First-principles data

1. ordered UMo0.5W0.5N4 (space group I4/mmm): HSEsol (remark: doubtful: the cell and its end members may not have kept one structure) mixing enthalpy with respect to P4/mmm UWN4 and P4/mmm UMoN4 0.387 meV atom⁻¹
2. AgCrFO3 (space group C2/m), isolated sheet, 2 layers thick: r²SCAN+rVV10 theoretical minimum direct energy gap 1.585 eV
3. Mo6TaTi2 (space group C2/m), (010)-oriented surface, 13.2 Å thick: HSE06 theoretical band gap Eg 0.00 eV
4. ordered AgCl0.5Br0.5 (space group Fmm2), (010)-oriented surface, 11.8 Å thick: MGGAC E_vac − E_VBM 6.55 eV
5. AlGe2MgY (space group P3m1), (11-20)-oriented surface, 4.2 Å thick: HSE06 (remark: doubtful: it includes the strain energy of another functional's geometry) surface formation energy 0.95 J/m²
6. SrCaS2 (space group I41/amd): HSE06 ΔEf -2.29 eV/atom
7. ordered In0.25Ga0.75N (space group P-4m2), neutral In vacancy defect (VIn), periodic cell with 32 atoms: HSE06 theoretical maximum bandgap in the neighbourhood of the Fermi energy 0.233 eV, theoretical energy separation between the highest filled and lowest empty states 0.000 eV, total magnetic moment per cell 3 μB, largest local spin magnetic moment μ_spin 0.593 μB; vs measured: In0.25Ga0.75N (alloy, P63mc): band gap 2.55 eV (film, 105 nm, 295 K, optical transmission)
8. In6MgZr5 (space group P-1), neutral In interstitial (In_i), periodic cell with 24 atoms: HSE06 near-Fermi-level density of states (DOS, window half-width ≈ 0.4 eV) 0.430 states/eV per atom
9. LaMgPt (space group P4/nmm): PBEsol second-order elastic constant C33 89.41 GPa, second-order elastic constant C44 23.70 GPa, isotropic Poisson ratio (VRH) 0.396, vL (polycrystal) 3.424 km s⁻¹, polycrystalline shear wave velocity 1.421 km s⁻¹, Debye temperature from elastic constants 168.6 K
10. Al2LaSc (space group P4/mmm), (110)-oriented surface, 7.5 Å thick: PET-OMat-S (machine-learned potential) surface formation energy 0.99 J/m²
11. BiLa2Te (space group R-3m), (11-20)-oriented surface, 9.2 Å thick: HSE06 (remark: doubtful: it includes the strain energy of another functional's geometry) surface formation energy 0.83 J/m²
12. Ta2Pd18InGa3 (space group I4/mmm): HSE03 near-Fermi-level density of states (DOS, window half-width ≈ 0.4 eV) 0.280 states/eV per atom
13. I4Ra (space group P-1), (100)-oriented surface, 5.8 Å thick: PBEsol mean nearest-neighbour distance 3.089 Å, separation of the film's two opposite outermost atomic planes 5.771 Å, smallest interatomic separation 2.877 Å
14. Pd2SrZr (space group P4/mmm), (110)-oriented surface, 9.6 Å thick: mBEEF WF 2.92 eV
15. FeSc5 (space group C2/m): PBEsol theoretical band gap Eg 0.00 eV
16. FeSe2Ti3Zr3 (space group P31m): AM05 (remark: doubtful: it includes the strain energy of another functional's geometry) ΔEf -0.70 eV/atom
17. La2Pt6Zn (space group P-3m1): HSE06 near-Fermi-level density of states (DOS, window half-width ≈ 0.4 eV) 0.254 states/eV per atom
18. FeNiO6Sr2 (space group Fm-3m): r²SCAN (remark: doubtful) electron spin polarization in an energy window around EF -15.40 %
19. Au12Cu3Zn (space group P4/mmm), neutral Au vacancy defect (VAu) (site 4 of 5), periodic cell with 32 atoms: r²SCAN near-Fermi-level density of states (DOS, window half-width ≈ 0.4 eV) 0.282 states/eV per atom
20. SnO2 (tin dioxide) (space group Pnma), neutral H interstitial defect (H_i), periodic cell with 48 atoms: HSE06 theoretical maximum bandgap in the neighbourhood of the Fermi energy 2.834 eV, theoretical energy separation between the highest filled and lowest empty states 0.000 eV; vs measured: undoped SnO2 (tetragonal): band gap 3.6 eV (bulk value)
21. Mn3Ga (space group P63/mmc), (10-10) surface, 8.8 Å film: HSE12s (remark: not the ground state) near-Fermi-level density of states (DOS, window half-width ≈ 0.2 eV) 0.436 states/eV per atom, electron spin polarization in an energy window around EF -19.40 %, largest local spin magnetic moment μ_spin 4.121 μB
22. AgPt9Ta2 (space group P4/mmm), neutral Ta vacancy defect (VTa), periodic cell with 24 atoms: r²SCAN near-Fermi-level density of states (DOS, window half-width ≈ 0.4 eV) 0.700 states/eV per atom
23. CoRu7 (space group P-6m2): LDA near-Fermi-level density of states (DOS, window half-width ≈ 0.2 eV) 0.892 states/eV per atom, electron spin polarization in an energy window around EF -0.15 %, largest local spin magnetic moment μ_spin 0.977 μB
24. ordered ZnIn1.5Al0.5O4 (space group R-3m), neutral O vacancy defect (VO) (next to 3 In and 1 Zn), 28 atoms per supercell, pure elements as reference: r²SCAN formation energy 4.39 eV